First-principles data

monoclinic CoMn2Ni [P2/m]
functional: PBE
remark: not the ground state
density: 8.274 g/cm³
mean distance to the nearest neighbour: 2.436 Å
lattice constant a: 2.451 Å
lattice constant b: 4.048 Å
lattice constant c: 4.642 Å
β of the conventional cell: 97.54 °

orthorhombic GeO4Ti [Cmmm]
functional: PBEsol
density: 5.143 g/cm³
mean distance to the nearest neighbour: 1.912 Å
lattice constant a: 6.403 Å
lattice constant b: 6.429 Å
lattice constant c: 2.894 Å
mean distance from the Ti site to its 6 nearest neighbours: 1.948 Å

rock-salt CdTe [Fm-3m]
functional: PBEsol
density: 7.389 g/cm³
mean distance to the nearest neighbour: 2.999 Å
lattice constant a: 5.998 Å
mean distance from the Cd site to its 6 nearest neighbours: 2.999 Å
measured: CdTe (F-43m): density = 5.85 g/cm³ (300 K)

rock-salt InSb [Fm-3m]
functional: PBEsol
density: 7.136 g/cm³
mean distance to the nearest neighbour: 3.019 Å
lattice constant a: 6.039 Å
mean distance from the In site to its 6 nearest neighbours: 3.019 Å
measured: InSb (cubic, F-43m): density = 5.789 g/cm³ (single crystal, 298 K)

B20 MnSi [P213]
functional: PBE
density: 5.984 g/cm³
mean distance to the nearest neighbour: 2.279 Å
lattice constant a: 4.517 Å
mean distance from the Si site to its 13 nearest neighbours: 2.594 Å
measured: density = 5.85 g/cm³ (X-ray), a = 4.557 Å (cubic)

tetragonal AgCr2InO8 [I-4]
functional: PBE
remark: doubtful
density: 5.276 g/cm³
mean distance to the nearest neighbour: 1.789 Å
lattice constant a: 4.960 Å
lattice constant c: 11.63 Å
mean distance from the Cr site to its 4 nearest neighbours: 1.676 Å

orthorhombic SiV [Cmmm]
functional: PBEsol
density: 5.200 g/cm³
mean distance to the nearest neighbour: 2.462 Å
lattice constant a: 3.237 Å
lattice constant b: 4.201 Å
lattice constant c: 3.711 Å
mean distance from the V site to its 12 nearest neighbours: 2.639 Å

α-B2Mo
functional: r²SCAN
density: 7.432 g/cm³
mean distance to the nearest neighbour: 1.966 Å
lattice constant a: 3.020 Å
lattice constant c: 3.325 Å
mean distance from the Mo site to its 12 nearest neighbours: 2.409 Å
measured: density = 7.78 g/cm³ (AlB2 type, X-ray density), a = 3.05, c = 3.11 Å (C32)

Ta4WCN4 [P3m1]
functional: PBEsol
density: 15.22 g/cm³
mean distance to the nearest neighbour: 2.191 Å
lattice constant a: 2.930 Å
lattice constant c: 14.32 Å
mean distance from the Ta site to its 6 nearest neighbours: 2.228 Å

La5Si3 [I4/mcm]
functional: PBE
density: 5.792 g/cm³
mean distance to the nearest neighbour: 3.014 Å
lattice constant a: 8.013 Å
lattice constant c: 13.91 Å
mean distance from the La site to its first shell of neighbours: 3.201 Å
measured: density = 5.828 g/cm³ (X-ray), a = 7.976, c = 14.107 Å (diffraction)

rhombohedral HNi2 [R-3m], spins alternating (11-20) planes
functional: PBE
density: 8.267 g/cm³
mean distance to the nearest neighbour: 1.830 Å

NaCl-type TeZn
functional: PBEsol
density: 7.064 g/cm³
mean distance to the nearest neighbour: 2.831 Å
lattice constant a: 5.661 Å
mean distance from the Zn site to its 6 nearest neighbours: 2.831 Å
measured: TeZn (F-43m): density = 5.51 g/cm³ (300 K)

tetragonal InLa2O6Ru [I4/m]
functional: PBEsol
density: 7.568 g/cm³
mean distance to the nearest neighbour: 2.114 Å
lattice constant a: 5.631 Å
lattice constant c: 8.163 Å
mean distance from the In site to its 6 nearest neighbours: 2.113 Å

tetragonal ordered Ta0.5Nb0.5 [P4/mmm]
functional: PBE
density: 12.49 g/cm³
mean distance to the nearest neighbour: 2.870 Å

rhombohedral GeP2Pb [R3m]
functional: rev-vdW-DF2
density: 5.113 g/cm³
mean distance to the nearest neighbour: 2.426 Å
lattice constant a: 3.844 Å
lattice constant c: 26.02 Å
mean distance from the P site to its first shell of neighbours: 2.404 Å

hexagonal Pt2Sb3 [P6_3/mmc]
functional: PBEsol
density: 11.29 g/cm³
mean distance to the nearest neighbour: 2.758 Å
lattice constant a: 4.493 Å
lattice constant c: 12.71 Å
mean distance from the Sb site to its first shell of neighbours: 3.055 Å

GaGeSbTe4 [I-4m2]
functional: LDA
density: 6.575 g/cm³
mean distance to the nearest neighbour: 2.872 Å
lattice constant a: 5.863 Å
lattice constant c: 11.38 Å
mean distance from the Ga site to its 6 nearest neighbours: 2.891 Å

rhombohedral CuSn [R-3m]
functional: PBE
density: 7.871 g/cm³
mean distance to the nearest neighbour: 2.779 Å
lattice constant a: 3.324 Å
lattice constant c: 12.06 Å
mean distance from the Sn site to its 12 nearest neighbours: 3.051 Å

monoclinic ordered Sc0.8In0.2N [C2/m]
functional: PBEsol
density: 5.299 g/cm³
mean distance to the nearest neighbour: 2.208 Å
lattice constant a: 10.54 Å
lattice constant b: 3.194 Å
lattice constant c: 7.790 Å
β of the conventional cell: 119.3 °

α-Li3Sb
functional: PBEsol
density: 3.071 g/cm³
mean distance to the nearest neighbour: 2.681 Å
lattice constant a: 4.643 Å
lattice constant c: 8.258 Å
mean distance from the Li site to its first shell of neighbours: 2.942 Å
measured: density = 2.96 g/cm³ (α, Na3As type, high-temperature modification), a = 4.7, c = 8.31 Å (Na3As type)

C11b NbSi2
functional: PBE
density: 5.571 g/cm³
mean distance to the nearest neighbour: 2.690 Å
lattice constant a: 3.282 Å
lattice constant c: 8.253 Å
mean distance from the Nb site to its 10 nearest neighbours: 2.711 Å
measured: NbSi2 (C40, P6222): density = 5.66 g/cm³

tetragonal Al6As7Ga [I-4m2]
functional: PBEsol
density: 3.917 g/cm³
mean distance to the nearest neighbour: 2.459 Å
lattice constant a: 4.018 Å
lattice constant c: 39.72 Å
mean distance from the As site to its 4 nearest neighbours: 2.459 Å

tetragonal NbO6ScSr2 [I4/mmm]
functional: PBEsol
density: 5.180 g/cm³
mean distance to the nearest neighbour: 2.143 Å
lattice constant a: 5.701 Å
lattice constant c: 16.14 Å

tetragonal BaCaO6Ti2 [P4/mmm]
functional: PBEsol
density: 5.124 g/cm³
mean distance to the nearest neighbour: 2.097 Å
lattice constant a: 3.914 Å
lattice constant c: 7.810 Å
mean distance from the Ba site to its 12 nearest neighbours: 2.817 Å

trigonal AuIPSb [P3m1]
functional: PBE+D3(BJ)
density: 7.175 g/cm³
mean distance to the nearest neighbour: 2.548 Å
lattice constant a: 3.729 Å
lattice constant c: 18.32 Å
mean distance from the I site to its first shell of neighbours: 2.875 Å

hexagonal HfN6Ta5 [P-6m2]
functional: r²SCAN
density: 15.01 g/cm³
mean distance to the nearest neighbour: 2.208 Å
lattice constant a: 2.975 Å
lattice constant c: 16.85 Å
mean distance from the Ta site to its 6 nearest neighbours: 2.213 Å

hexagonal NbP3Ta2 [P-62c]
functional: PBEsol
density: 8.643 g/cm³
mean distance to the nearest neighbour: 2.419 Å
lattice constant a: 6.152 Å
lattice constant c: 6.420 Å
mean distance from the P site to its 5 nearest neighbours: 2.470 Å

cubic ordered Hf0.75Ti0.25N [Pm-3m]
functional: PBEsol
density: 12.05 g/cm³
mean distance to the nearest neighbour: 2.225 Å
lattice constant a: 4.450 Å
mean distance from the Ti site to its 6 nearest neighbours: 2.225 Å

monoclinic AlInSe3 [Cm]
functional: PBE+D3(BJ)
density: 5.254 g/cm³
mean distance to the nearest neighbour: 2.531 Å
lattice constant a: 6.632 Å
lattice constant b: 3.836 Å
lattice constant c: 9.410 Å
β of the conventional cell: 90.19 °

trigonal ordered Mo0.5W0.5 [P3m1]
functional: r²SCAN
density: 14.28 g/cm³
mean distance to the nearest neighbour: 2.709 Å
lattice constant a: 2.997 Å
lattice constant c: 12.54 Å
mean distance from the Mo site to its 12 nearest neighbours: 2.853 Å

monoclinic MoO9TeW [P2/m]
functional: PBEsol
density: 5.149 g/cm³
mean distance to the nearest neighbour: 1.896 Å
lattice constant a: 7.341 Å
lattice constant b: 3.799 Å
lattice constant c: 7.344 Å
β of the conventional cell: 119.7 °

hexagonal Ga2La [P6/mmm]
functional: PBEsol
density: 6.619 g/cm³
mean distance to the nearest neighbour: 2.755 Å
lattice constant a: 4.296 Å
lattice constant c: 4.369 Å
mean distance from the Ga site to its 3 nearest neighbours: 2.480 Å
measured: a = 4.329 Å (hexagonal)